Task: estimate the HSEsol result for ScIn2N3 [Cmc2_1, #36].
Answer: calculated smallest direct gap 2.638 eV

Task: estimate the HSE06 hybrid DFT result for the (11-20) Mg4SiGe surface [R-3m, #166] (thickness t = 4.5 Å).
Answer: calculated smallest direct gap 0.900 eV

Q: What does HSE06@PBE give for a nanosheet of 2H-WTe2 [P6_3/mmc, #194] (2-layer-thick film)?
A: The calculated smallest direct gap is 1.466 eV.

Q: What does PBE+D3(BJ) give for a nanosheet of WMoSe4 [Pmma, #51] (3-layer-thick film)?
A: The calculated smallest direct gap is 1.207 eV.
As measured, bulk WMoSe4 (alloy, P63/mmc) has a smallest direct gap of 1.56 eV (optical absorption at room temperature).

Task: estimate the r2SCAN meta-GGA result for the (11-20) CuPt-ordered Ga2PAs surface [R3m, #160] (thickness t = 7.8 Å).
Answer: calculated smallest direct gap 1.963 eV
When GaP0.5As0.5 (alloy, F-43m) is measured, the smallest direct gap is 2.04 eV (polycrystal, 1e+17 carriers per cm³, 300 K, electroreflectance).

Task: estimate the DFT (PBEsol) result for Pb6S5Se [P-3m1, #164] (remark: doubtful: the gap is so narrow that the bands may be crossed or inverted).
Answer: calculated smallest direct gap 0.118 eV

Task: estimate the PBE0@PBE result for a nanosheet of Ga2SeS [Cm, #8] (2-layer-thick film).
Answer: calculated smallest direct gap 3.268 eV

Task: estimate the DFT (PBE) result for the (11-20) GeSiCSn surface [P3m1, #156] (thickness t = 7.5 Å).
Answer: calculated smallest direct gap 0.161 eV

Q: What does HSE06@PBE give for the (11-20) GaBN2 surface [P3m1, #156] (thickness t = 8.6 Å)?
A: The calculated smallest direct gap is 3.307 eV.

Task: estimate the HSE06@PBE result for quartz-type GeO2.
Answer: calculated smallest direct gap 5.133 eV
When it is measured, the band gap is 6.6 eV (hexagonal, quartz type).

Q: What does DFT (PBEsol) give for the (010) CdAs surface [Pbca, #61] (thickness t = 7.8 Å)?
A: The calculated smallest direct gap is 0.694 eV.

Q: What does HSEsol give for the (11-20) Pb2SnS2Se surface [P3m1, #156] (thickness t = 6.4 Å)?
A: The calculated smallest direct gap is 1.121 eV.